## KTlNi2Cl6 (Fm-3m)
r2SCAN+rVV10 results
mass density: 4.38 g/cc
energy above the lowest-energy combination of other phases: 33 meV per atom
cohesive energy of the solid: 3.46 eV per atom

## indium monobromide (InBr) (P4mm)
r²SCAN results
heat of formation: -0.7 eV per atom
observed: InBr (Cmcm): formation enthalpy = -175 kJ/mol (298 K)

## bismuth chromite (BiCrO₃) (Pnma)
r²SCAN results
largest altermagnetic splitting between spin-up and spin-down bands: 0.24 eV
average AM spin splitting: 0.036 eV
altermagnetic (AM) stabilisation energy ΔE = min(E_non-AM) − min(EAM): 4.4 meV per magnetic atom

## orthorhombic dicalcium germanide
r²SCAN results
heat of formation: -0.7 eV per atom

## C15 PrOs₂
PBE results
volume: 19 Å3/atom
observed: volume = 18.75 Å³/atom (diffraction)

## ScFe₄Be₈ intermetallic (I4/mmm)
r²SCAN results
heat of formation: 0.0 eV per atom

## Li3Ni4Zn4Ga5 (P-43m)
r²SCAN results
volume: 13 Å3/atom

## Cs₄Zn₇Te₅O₂₄ (P312)
HSE06 results
calculated electronic band gap: 3.4 eV

## Heusler Ni2HfAl (Fm-3m)
r²SCAN results
heat of formation: -0.6 eV per atom
observed: formation enthalpy = -232.8 kJ/mol, or -0.6032 eV/atom (high-temperature direct synthesis calorimetry)

## sodium silver copper oxide Na₃AgCu₂O₆ (C2/m)
r2SCAN+rVV10 results
calculated electronic band gap: 0.8 eV

## VTcBr2Cl4 (C2)
r2SCAN+U+rVV10 results
calculated electronic band gap: 0.8 eV

## potassium pyrosulphate (K₂S₂O₇) (C2/c)
r2SCAN+rVV10 results
net spin moment: 0.0 μ_B/atom

## scandium manganese cobalt silicide ScMn₃Co₈Si₄ (Pm3̄m)
r²SCAN results
largest local moment: 3.09 μ_B
saturation magnetization: 1.04 T
absolute value of the spin polarization at EF: 100 %

## Co₂ZnIn₅ intermetallic (Pnnm)
r²SCAN results
largest local moment: 0.59 μ_B
saturation magnetization: 0.07 T
absolute value of the spin polarization at EF: 75 %
energy of the lowest non-ferromagnetic order relative to the ferromagnetic state: 20 meV per magnetic atom

## barium rhenium oxide BaReO₃ (Pm3̄m)
r²SCAN results
largest local moment: 1.18 μ_B
saturation magnetization: 0.00 T
energy of the lowest non-ferromagnetic order relative to the ferromagnetic state: -409 meV per magnetic atom

## MnTh3Sb3N3 (P4/nmm)
r²SCAN results
largest local moment: 4.07 μ_B
saturation magnetization: 0.00 T
absolute value of the spin polarization at EF: 0.0 %
energy of the lowest non-ferromagnetic order relative to the ferromagnetic state: -307 meV per magnetic atom